With r2SCAN+D3(BJ), we obtain for CO2 (carbon dioxide) (space group Pa-3, #205) (external pressure of 6 GPa) (remark: without LO-TO splitting) a highest-frequency Γ mode without LO–TO splitting of 2424 cm⁻¹. When CO2 (alpha-CO2 (cubic), Pa-3) is measured, the highest zone-centre phonon is 2344 cm⁻¹ (film, 65 K, infrared transmission spectroscopy).

Calculations on Pt (platinum) (space group Cmcm, #63) with RPA@r2SCAN (remark: doubtful: it includes the strain energy of another functional's geometry) yield a ΔE vs. FCC of 72.30 meV per atom.